compound  symmetry  functional  result  experimental value
C13H10ClN3O3  No. 2  r2SCAN+rVV10 shifted to the HSE06 gap  refractive index at 589 nm (at 46° from b) 1.64; refractive index at 589 nm (at 20° from c) 2.00; refractive index at 589 nm (at 20° from a) 2.03  -
PbZr(BO3)2  R-3c  r2SCAN shifted to the HSE06 gap  refractive index at 589 nm (across c) 2.00; refractive index at 589 nm (along c) 1.93  -
V2Br3Cl3  P1  r2SCAN+U+rVV10 shifted to the HSE06 gap  refractive index at 589 nm (at 30° from b) 2.01; refractive index at 589 nm (at 60° from b) 2.05; refractive index at 589 nm (at 30° from a) 2.25  -
LaNiO2(O2)  No. 2  r2SCAN+U shifted to the HSE06 gap  refractive index at 589 nm (at 27° from b) 2.04; refractive index at 589 nm (nearly perpendicular to the ab plane) 2.48; refractive index at 589 nm (at 52° from a) 2.59  -
PtGeSe  No. 29  r2SCAN shifted to the HSE06 gap  refractive index at 589 nm (along a) 5.13; refractive index at 589 nm (along b) 5.41; refractive index at 589 nm (along c) 5.24  -
DyYGeCl2  No. 156  r2SCAN+rVV10 shifted to the HSE06 gap  refractive index at 589 nm (across c) 2.06; refractive index at 589 nm (along c) 3.17  -
AgMnIO6  No. 149  r2SCAN shifted to the HSE06 gap  refractive index at 589 nm (across c) 2.67; refractive index at 589 nm (along c) 2.51  -
Ag2AmBr8  No. 12  r2SCAN+rVV10 shifted to the HSE06 gap  refractive index at 589 nm (nearly perpendicular to the ac plane) 1.85; refractive index at 589 nm (at 15° from a) 2.34; refractive index at 589 nm (at 35° from c) 2.46  -
C12H8MnN2Se3Sn  No. 2  r2SCAN+rVV10 shifted to the HSE06 gap  refractive index at 589 nm (at 45° from b) 1.93; refractive index at 589 nm (at 42° from a) 2.25; refractive index at 589 nm (at 36° from c) 2.37  -
magnesium hydride  No. 62  r2SCAN shifted to the HSE06 gap  refractive index at 589 nm (along a) 2.26; refractive index at 589 nm (along b) 2.24; refractive index at 589 nm (along c) 2.26  MgH2 (alpha, rutile type, P42/mnm): refractive index = 1.95 (at 589.3 nm, in the basal plane, optical measurement), refractive index = 1.96 (at 589.3 nm, along c, optical measurement)
TiP2O6F2  No. 164  r2SCAN+rVV10 shifted to the HSE06 gap  refractive index at 589 nm (across c) 1.82; refractive index at 589 nm (along c) 1.69  -
CoSbO2I  P21/m  r2SCAN+U+rVV10 shifted to the HSE06 gap  refractive index at 589 nm (along b) 2.30; refractive index at 589 nm (nearly perpendicular to the ab plane) 2.46; refractive index at 589 nm (at 4° from a) 2.51  -